r²SCAN predicts that A15 Nb₃Pt (Pm3̄n) has a volume of 17.3 Å3/atom. In experiments on it, the volume is 17.16 Å³/atom (diffraction). r2SCAN+rVV10 gives BaHfS3 (Pnma) a shear modulus G of 39 GPa and an elastic modulus (E) of 102 GPa. r²SCAN gives the neutral O vacancy in Ba2 Ca1 O6 W1 (I4/m) (O-rich growth conditions) an E_form of 6.34 eV. HSE06 gives ordered In₀.₅Al₀.₅N (Pmc2₁) a theoretical bandgap energy of 2.54 eV. Experiment gives In0.5Al0.5N (alloy, wurtzite, P63mc) an optical gap of 2.56 eV (film, sputtered on sapphire, degenerate n-type 10^20-10^21 cm-3, Burstein-Moss shifted). OFR2 predicts that gamma′-Ni₃Ga has a volume of 11.0 Å3/atom. PBEsol predicts that ordered ScGa₀.₅Al₀.₅ (Fm3̄m) has an E_form of -0.54 eV/atom. DD-r2SCANH with spin-orbit coupling predicts that Ba1 F8 Y2 (C2/m) has a theoretical bandgap energy of 12.46 eV. r²SCAN predicts that Li2 O4 Rb2 Si1 (P1̄) has an E_form of -2.39 eV/atom. r²SCAN predicts that KC₄O₃N₂H₄I (P2₁/c) has an E_form of -0.73 eV/atom. r²SCAN gives wurtzite-kesterite Ag₂ZnSiS₄ an electronic dielectric permittivity εel (r2SCAN meta-GGA) of 5.76. HSE06 predicts that Ca1 H4 N2 (P2₁/c) has a theoretical minimum direct band gap of 4.42 eV. r²SCAN gives the (0001) surface plane of Ce1 Ir3 (R3̄m) a surface energy of 1.94 J/m². r²SCAN predicts that Be8 Mg7 Os1 P32 Si16 (P1) has a largest local moment of 0.51 Bohr magnetons, a magnetisation μ0M of 0.00 T and a ferromagnetic stabilization energy relative to the lowest competing magnetic order of -3 meV per magnetic atom. r2SCAN+rVV10 predicts that F6 Rb1 Sb1 (R3̄) has a shear modulus G of 13 GPa and an elastic modulus (E) of 32 GPa. r2SCAN+rVV10 predicts that the (110) surface plane of pseudobrookite-type Sc₂TiO₅ has a VBM depth below vacuum (semi-local functional) of 6.70 eV and an electron affinity (semilocal DFT) of 3.07 eV. an estimate of Ce³⁺'s light (r2SCAN+U ΔSCF and a learned potential's force constants, scaled to measurement) gives La1 P2 S6 Tl1 (P2₁/c) an estimated photon energy of 5d → 4f emission from trivalent cerium of 3.16 eV. r²SCAN gives O1 Zr3 (P6₃22) a shear modulus G of 62 GPa and an elastic modulus (E) of 162 GPa. r2SCAN+rVV10 predicts that ordered Mg₀.₅Hg₀.₅Te (P4̄m2) has a compression modulus of 41 GPa. the study of doping limits (r2SCAN, against HSE06's band edges) gives CuGa3As2Te2 (P-4m2) an n-type Fermi-level pinning position below the conduction band edge of 0.24 eV, a p-type Fermi-level pinning energy above the valence-band maximum of -0.38 eV and a max(n-type doping limit below CBM, p-type doping limit above VBM) of 0.24 eV. HSE06 predicts that Mo1 O4 Tl2 (C2) has a theoretical minimum direct band gap of 4.30 eV. r²SCAN predicts that F6 Ga1 Mn1 Rb1 (P312) has a shear modulus G of 14 GPa and an elastic modulus (E) of 37 GPa. r²SCAN predicts that Co1 Ga3 (P4₂/mnm) has a shear modulus G of 71 GPa and an elastic modulus (E) of 176 GPa. HSE06 predicts that As1 Ge1 P1 Zn1 (I2₁2₁2₁) has a theoretical bandgap energy of 1.65 eV. r2SCAN+U gives Bi2 Fe1 O6 (P321) a volume of 12.9 Å3/atom. r2SCAN, Reuss's bound at 300 K predicts that C40 TaGe₂ has a BR (300 K, r2SCAN) of 155.7 GPa. r2SCANh predicts that As1 Ca8 O38 Ta11 (P2) has a theoretical bandgap energy of 4.26 eV. r²SCAN gives the (110) surface plane of Co1 Ir3 (I4/mmm) a surface energy of 2.84 J/m². r2SCANh gives ordered Hf₀.₁₂₅Ti₀.₈₇₅C₂O₆ (P1̄) an E_form of -2.01 eV/atom. r2SCAN+rVV10 gives ordered GeSe₀.₂₅S₀.₇₅ (P1̄) an exfoliation energy normalised by in-plane area of 29.6 meV/Å². r2SCAN+U+rVV10 predicts that wolframite-type MnWO₄ has a shear modulus G of 58 GPa and an elastic modulus (E) of 153 GPa. HSE06 predicts that Mg2MnWO6 (P-1) has a theoretical bandgap energy of 3.01 eV. r²SCAN gives Ti4Ta2Nb5 (P-1) a shear modulus G of 32 GPa and an elastic modulus (E) of 90 GPa.